Computed values

Task: estimate the r²SCAN result for a Na2Li2PbSb2(10-11) slab (R-3m) (film thickness 8.4 Å).
Answer: IP 3.89 eV

Q: What does BEEF-vdW give for a V_Zr[0] center (3-fold site) in Zr4InN3 (P6_3/mmc) (supercell of 48 atoms)?
A: The D(E) averaged from about 0.4 eV below to about 0.4 eV above E_F is 0.337 states/eV per atom.

Q: What does PBEsol+SOC give for PdNi4 (C2/m)?
A: The D(E) averaged from about 0.2 eV below to about 0.2 eV above E_F is 1.668 states/eV per atom, the largest local magnetic moment (spin contribution) is 0.664 Bohr magnetons and the maximum absolute site-resolved orbital moment m_orb is 0.052 Bohr magnetons.

Q: What does HSE give for a S_Se center (next to 3 Ba and 3 La) in BaLa2Se3 (P-3m1) (substitution level 1/12)?
A: The D(E) averaged from about 0.4 eV below to about 0.4 eV above E_F is 0.338 states/eV per atom.

Task: estimate the SevenNet-l3i5 (machine-learned potential) result for a He_i[0] center in Fe15Co (Pm-3m) (32-atom supercell, Fe-rich conditions).
Answer: ΔE_f 3.20 eV

Q: What does N12 give for SrPbTe2 (P-31m)?
A: The calculated band gap E_g is 0.80 eV.

Task: estimate the MS-PBEl result for BaPd2Al (Pmmn) (remark: doubtful: it includes the strain energy of another functional's geometry).
Answer: formation energy -0.74 eV/atom

Q: What does GGA-PBEsol give for a film, in (110) orientation, of Mn2Fe3Co2 (thickness: approx. 11 Å, indexing: ordered cell, substitution: Ni for outermost Co)?
A: The net magnetic moment μ is 1.76 μ_B/atom.

Q: What does SOGGA give for a P_Se center in Cu3AsSe4 (I-42m) (substitution level 1/16)?
A: The D(E) averaged from about 0.4 eV below to about 0.4 eV above E_F is 0.387 states/eV per atom.

Task: estimate the SevenNet-0 (machine-learned potential) result for TiNb2Mo6 (P-31m).
Answer: Hill-averaged shear modulus G_H 39.56 GPa, VRH-averaged elastic modulus E 112.2 GPa, single-crystal elastic constant C11 288.4 GPa, single-crystal elastic constant C12 213.4 GPa, single-crystal elastic constant C13 189.5 GPa and single-crystal elastic constant C33 298.2 GPa

Q: What does HISS+SOC give for an ultrathin sheet of SnZrBr6 (C2/m) (number of layers: 2)?
A: The CBM depth below vacuum is 4.08 eV.

Task: estimate the r²SCAN+rVV10 result for 1T-PtS2 (P-3m1).
Answer: unit-cell parameter a 3.552 angstrom and lattice parameter c 5.126 angstrom
As measured, it has a = 3.543, c = 5.039 Å (diffraction).

Q: What does r²SCAN+D4 give for a BeHgS2(11-20) slab (R3m) (film thickness 3.7 Å)?
A: The IP is 6.53 eV.

Task: estimate the GGA-PBEsol result for a neutral Ta vacancy in VTaO4 (I41md) (36-atom cell, from the pure elements).
Answer: ΔE_f 4.97 eV

Task: estimate the HSE result for the (11-20) surface of AlBNP (P3m1) (9.5 Å film).
Answer: calculated band gap E_g 2.42 eV

Task: estimate the PET-OMAD-S (machine-learned potential) result for Ca4BiTe2Br (I4/mmm).
Answer: single-crystal elastic constant C44 16.29 GPa, ν (Hill average) 0.247, polycrystalline longitudinal elastic wave velocity v_l 3.776 km s⁻¹, transverse elastic wave velocity in the polycrystal 2.189 km s⁻¹ and Debye temperature from elastic wave velocities 230.2 K